Calculated properties

| crystal | space group | case | functional | remark | result | experimental value |
|---|---|---|---|---|---|---|
| Pb8SSe6Te | Cmmm | - | r²SCAN+rVV10 | - | theoretical largest gap near E_F 0.518 eV; theoretical highest occupied to lowest unoccupied eigenvalue gap 0.518 eV | - |
| NiPd4 | I4/mmm | - | GGA-PBEsol | without LO-TO splitting | highest Γ-point phonon frequency 246 cm^-1 | - |
| GaPd4Y5 | P4/mmm | neutral Ga vacancy defect, 40-atom cell, from the pure elements | SG4 | doubtful: it includes the strain energy of another functional's geometry | defect formation energy 1.77 eV | - |
| Zn3Mg2Se4Te (11-20) | R3m | 6.2 Å film | WC | doubtful: it includes the strain energy of another functional's geometry | surface energy per unit area 0.46 J/m² | - |
| Cu2MgBa | R-3m | Mg-site Ag, 1 in 8 | r²SCAN+rVV10 | - | density of states N(E) averaged over approximately E_F ± 0.4 eV 0.486 states/eV per atom | - |
| Ba2PoMnO6 | Fm-3m | (110) surface, 11.6 Å film | r2SCAN meta-GGA | not the ground state | E_vac − E_VBM 4.43 eV | - |
| BiInAu3 | P3m1 | - | GGA-PBEsol | - | theoretical band-gap energy 0.00 eV | - |
| MgCd2Se2Te | Cmc21 | - | GGA-PBEsol | - | volume per atom 29.4 Å³/atom | - |
| chalcopyrite silver aluminium sulfide | I-42d | - | HSE06 hybrid DFT | - | theoretical largest gap near E_F 3.155 eV; theoretical highest occupied to lowest unoccupied eigenvalue gap 3.155 eV | band gap = 3.19 eV (the energy of the direct band-edge exciton, at 300 K, by thermoreflectance spectroscopy, on a single crystal) |
| Pb4Sr2TeSe5 | C2 | - | PET-OMat-S (machine-learned potential) | - | bulk elastic modulus 42 GPa | - |
| ZnNi2Co (100) | I4/mmm | 7.1 Å film | r2SCAN meta-GGA | - | nearest-neighbor distance averaged over all atoms 2.440 Å; vertical distance between the film's topmost and bottommost nuclei 5.599 Å; closest atom–atom distance 2.395 Å | - |
| MoTiSe4 | Cm | - | r²SCAN+D3(BJ) | - | density of states N(E) averaged over approximately E_F ± 0.4 eV 0.559 states/eV per atom | - |
| Al10Ge2O19 | Cmc21 | O-site P (site 15 of 15), 1 in 38 | SCAN+rVV10 | - | total magnetization of the cell 1 μ_B; highest spin magnetic moment among all atomic sites 0.347 μ_B | - |
| Ti2MgC (11-20) | R-3m | 6.1 Å film | r2SCAN meta-GGA | - | nearest-neighbor distance averaged over all atoms 2.266 Å; vertical distance between the film's topmost and bottommost nuclei 4.503 Å; closest atom–atom distance 1.948 Å | - |
| Cu2Ca2AsSb (11-20) | P-6m2 | 6.4 Å film | GGA-PBEsol | - | E_vac − E_VBM 4.19 eV | - |
| ZrNi2Cu | I4/mmm | (100) surface, 3.8 Å film | MACE-MPA-0 (machine-learned potential) | - | surface energy per unit area 1.70 J/m² | - |
| magnesium titanate (001) | P-1 | 10.1 Å film | HSE06 hybrid DFT | - | surface energy per unit area 0.66 J/m² | - |
| Cu8Ru3 | C2/m | Ru-site Co (next to 11 Cu and 1 Ru), 1 in 9 | r2SCAN meta-GGA | - | density of states N(E) averaged over approximately E_F ± 0.4 eV 0.712 states/eV per atom; near-E_F spin polarization -30.63 %; total magnetization of the cell 13.14 μ_B; highest spin magnetic moment among all atomic sites 1.987 μ_B | - |
| MoW4S7Se3 | Cm | sheet, 2 layers | HSE06+D3(BJ) | - | theoretical minimum vertical band gap 2.003 eV | - |
| In2BAs3 | P3m1 | neutral B vacancy defect (site 2 of 2), 48-atom cell | r2SCAN meta-GGA | - | average displacement of first-nearest-neighbor atoms away from the defect site -0.882 Å; largest atomic shift in the host crystal 0.882 Å | - |
| SrCaMgPAs | Cmc21 | neutral Sr-on-Ca antisite, 60-atom cell, from the pure elements | DFT-LDA | doubtful: it includes the strain energy of another functional's geometry | defect formation energy 0.05 eV | - |
| Bi2Te3-type indium(III) telluride | R-3m | In-site Ta, 7.14% Ta | rVV10 | - | density of states N(E) averaged over approximately E_F ± 0.4 eV 0.385 states/eV per atom | - |
| CuAgYLa (110) | P4mm | 10.0 Å film | BEEF-vdW | - | electron work function 3.16 eV | - |
| B3Si | Imma | - | GGA-PBEsol | - | formation energy -0.04 eV/atom | - |
| graphite (carbon) | P63/mmc | substitutional Zn impurity (site 1 of 2), 1 in 48 | DFT-LDA | doubtful: the moment doesn't fit the electron count, so bands are partly filled on this k-mesh | theoretical highest occupied to lowest unoccupied eigenvalue gap 0.000 eV | - |
| zirconium molybdate | P-3m1 | - | r²SCAN+D3(BJ) | - | theoretical band-gap energy 3.59 eV | - |
| Zr5TiTa2N2 | I4/mmm | - | r2SCAN meta-GGA | doubtful: the cell and its end members may not have kept one structure | energy of mixing ΔE_mix (reference states: Ti3TaN and Zr3TaN, both in space group Pm-3m) 15.98 meV atom⁻¹ | - |
| AuPd2Sc5 | I4/mcm | Sc-site Hf (12-fold site), 1 in 20 | r2SCAN meta-GGA | - | substitution energy 0.58 eV | - |
| MgSiSbAs | I212121 | - | r²SCAN+SOC | - | formation energy -0.24 eV/atom | - |
| tetragonal SrTiO3 | I4/mcm | Rh substituting for Ti, 1 in 8 | HSE06 hybrid DFT | doubtful | total magnetization of the cell 1 μ_B | - |
| InGa3Al2As2Sb4 | P1 | - | MS2 | doubtful: it includes the strain energy of another functional's geometry | energy of mixing ΔE_mix (reference states: Ga2AlAsSb2 and In2AlAsSb2, both in space group Cm) -0.911 meV atom⁻¹ | - |
| Sc4Ta2BC3 | P1 | - | PET-OMat-S (machine-learned potential) | - | bulk elastic modulus 120 GPa | - |